First-principles data

beta-Rb2CO3 in Pnma by r2SCAN -> average volume per atom 18.5 A^3/atom [experiment: volume 19.13 Å³/atom (diffraction)]
orthorhombic Ge2NiPd3 in No. 72 by r2SCAN -> average volume per atom 14.5 A^3/atom